Computed values

| Crystal | System | Functional | Work function φ [eV] | measured |
|---|---|---|---|---|
| (11-20) 1T-PtTe2 surface | d_slab = 10.1 Å | PBEsol | 4.82 | PtTe2 (1T, P-3m1): work function = 4.65 eV (single crystal, (001) face, ultraviolet photoelectron spectroscopy) |